First-principles data

DFT (LDA) run on zircon-type YPO4 finished: V/N = 11.5 Å³/atom [experiment: volume 11.90 Å³/atom (diffraction)]
MACE-MPA-0 (machine-learned potential) run on monoclinic TiTaVSi6 in P2, (001) plane strained biaxially by -3%, remaining dimensions unchanged finished: strain energy = 45.62 meV per atom, average in-plane normal stress (+ tensile, − compressive) = -19.00 GPa
DFT (PBEsol) run on hexagonal DyFePd4 in P-6m2 finished: mass density = 10.50 g/cm^3, average nearest-neighbour interatomic distance = 2.674 Å, lattice constant a = 5.251 Å, c-axis lattice parameter = 4.263 Å, mean first-shell distance ⟨R⟩ for the Pd site = 2.622 Å
r2SCAN+rVV10 run on rhombohedral MgCoO3 in R-3 finished: stiffness matrix element C44 = 93.03 GPa, maximum spin magnetic moment on a single atom = 0.678 μ_B, Poisson's ratio (Voigt–Reuss–Hill average) = 0.288, speed of sound (longitudinal, polycrystalline) = 8.271 km/s, transverse elastic wave velocity in the polycrystal = 4.512 km/s, elastic-constant Debye temperature T_D = 714.3 K
MACE-MPA-0 (machine-learned potential) run on orthorhombic Ga3AsSb2 in Imm2, biaxially strained by +0.8% in the (001) plane finished: V/N = 27.9 Å³/atom
DFT (PBEsol) run on MoO3, nanosheet, in-plane strain: +1.2%, biaxial finished: strain energy = 1.915 meV per atom, average in-plane stress σ_2D (+ tensile, − compressive) = 1.892 N/m
DFT (PBE) run on tetragonal NaSr2LaTi4O12 in P-42m, biaxially strained by +0.8% in the (001) plane finished: V/N = 12.1 Å³/atom
DFT (PBEsol) run on rhombohedral Pb5SSe2Te2 in R3m, biaxially strained by +2.4% in the (0001) plane finished: calculated direct gap E_g,dir = 0.405 eV
DFT (r2SCAN) run on EuGe2-type CaSi2 in P-3m1 finished: DOS within ~0.2 eV of E_F = 0.152 states/eV per atom
DFT (PBEsol) run on monoclinic Ga3Al3Bi2N4 in Cm finished: DOS within ~0.4 eV of E_F = 0.101 states/eV per atom
LDA (VWN) run on orthorhombic MoFe2B4 in Immm, uniaxial strain ∥ [001]: +1.5% finished: net magnetization = 0.19 μB per atom
PBE+D3(BJ) run on trigonal VW2NbS8 in P3m1 finished: net magnetization = 0.08 μB per atom